We ran HSE06 hybrid DFT on tetragonal BeCd3Te4 (I-42m, tetragonal) and found that its V/N is 31.5 Å³/atom.

When Ag6ZnGa (P-6m2) is calculated with r2SCAN meta-GGA, the V/N is 16.7 Å³/atom.

We ran PET-OMat-S (machine-learned potential) on hexagonal ZrCu2Sb (P63/mmc, hexagonal) and found that its V/N is 17.5 Å³/atom.

We ran r2SCAN meta-GGA on TaPt2Pd (Pmmn) (+1.6% biaxial strain in the (001) plane) and found that its V/N is 15.8 Å³/atom.

We ran MS1 on ScInGaAlSe6 (R3) and found that its V/N is 24.9 Å³/atom.

When hexagonal La2PtAs2 (P63/mmc, hexagonal) ((0001) biaxial strain, ε = +1.5%) is calculated with DFT (PBEsol), the V/N is 25.0 Å³/atom.

When orthorhombic Zn2La3YO8 (Amm2, orthorhombic) is calculated with MACE-MPA-0 (machine-learned potential), the V/N is 13.7 Å³/atom.

When tetragonal MgNa2SnSe4 (I-4, tetragonal) is calculated with DFT-LDA, the V/N is 27.1 Å³/atom.

We ran GFN1-xTB (tight binding) on Pb3MgSe4 (R-3m) (+0.75% uniaxial strain along [1-100]) and found that its V/N is 24.5 Å³/atom.

We ran AM05 on tetragonal NbRu2Al (P4/mmm, tetragonal) and found that its V/N is 14.3 Å³/atom. Measurements on NbRu2Al (Fm-3m) find a volume of 14.43 Å³/atom (diffraction).

We ran DFT (PBEsol) on monoclinic AlNi2Cu5 (C2/m, monoclinic) (under 15 GPa) and found that its V/N is 10.5 Å³/atom.

We ran PET-MAD-S 1.6 (machine-learned potential) on cubic BaSiCl6 (Fm-3m, cubic) and found that its V/N is 36.1 Å³/atom.

When orthorhombic BaSeI (Immm, orthorhombic) is calculated with PET-MAD-S 1.6 (machine-learned potential), the V/N is 41.6 Å³/atom.

We ran r2SCAN meta-GGA on tetragonal dizirconium silicide (P4/nmm, tetragonal) and found that its V/N is 19.6 Å³/atom. Measurements on Zr2Si (I4/mcm) find a volume of 19.39 Å³/atom (diffraction).

We ran SOGGA on orthorhombic HfZr2CoNi2Al3 (Amm2, orthorhombic) ((001) biaxial strain, ε = -2%) and found that its V/N is 15.0 Å³/atom.

When cubic tricalcium tungstate (Fm-3m, cubic) is calculated with DFT (PBEsol), the V/N is 13.6 Å³/atom. When Ca3WO6 (P21/c) is measured, the volume is 12.91 Å³/atom (diffraction).

When tetragonal MnPd8 (I4/mmm, tetragonal) ((110) biaxial strain, ε = -1%) is calculated with HSE06 hybrid DFT, the V/N is 14.9 Å³/atom.

When monoclinic In3GaAl6As6Sb4 (C2, monoclinic) (ε_[100] = +1%, uniaxial) is calculated with DFT (PBEsol), the V/N is 27.0 Å³/atom.

We ran DFT (PBEsol) on tetragonal MoFe2Pt3 (P4/mmm, tetragonal) ((001) biaxial strain, ε = -1.6%) and found that its V/N is 13.7 Å³/atom.

We ran r2SCAN meta-GGA on orthorhombic RhAuCu4 (Pmmm, orthorhombic) ((001) biaxial strain, ε = +1.5%) and found that its V/N is 13.1 Å³/atom.

We ran PET-OMat-S+D3(BJ) (machine-learned potential) on Ag2SiSeTe2 (Cmc21) and found that its V/N is 27.6 Å³/atom.

We ran r2SCAN meta-GGA on trigonal Ge6SiC (P3m1, trigonal) ((0001) biaxial strain, ε = -1.2%) and found that its V/N is 19.4 Å³/atom.

We ran SG4 on tetragonal HfNi2Si2 (I4/mmm, tetragonal) and found that its V/N is 13.2 Å³/atom.

We ran DFT (PBEsol) on orthorhombic OsIn2 (Fddd, orthorhombic) and found that its V/N is 18.1 Å³/atom.

We ran PET-OMat-S (machine-learned potential) on tetragonal La2FeIn (P4/mmm, tetragonal) (remark: doubtful: it relaxed to a cell whose proportions differ from the given one's by over 8%) and found that its V/N is 26.9 Å³/atom.

When monoclinic Ti2Mo5 (C2/m, monoclinic) is calculated with HSE06 hybrid DFT, the V/N is 15.5 Å³/atom.

When orthorhombic MgScNO (Pbcm, orthorhombic) is calculated with DFT (PBEsol), the V/N is 12.2 Å³/atom.

When monoclinic Hf4SeS3Te4 (Cm, monoclinic) is calculated with rev-vdW-DF2, the V/N is 26.5 Å³/atom.

We ran r2SCAN meta-GGA on orthorhombic ordered Si0.5Ge0.5O2 (Cmmm, orthorhombic) and found that its V/N is 8.6 Å³/atom.

We ran DFT (PBEsol) on tetragonal Ca5Bi2O2 (P4/mmm, tetragonal) ((001) biaxial strain, ε = +1.2%) and found that its V/N is 24.0 Å³/atom.

When Fe3Co4Pd (Pm) (+1.5% biaxial strain in the (001) plane) is calculated with PET-OMat-S (machine-learned potential), the V/N is 12.0 Å³/atom.

When Cu2ZnTiS2Se2 (Fmm2) is calculated with r2SCAN meta-GGA, the V/N is 20.3 Å³/atom.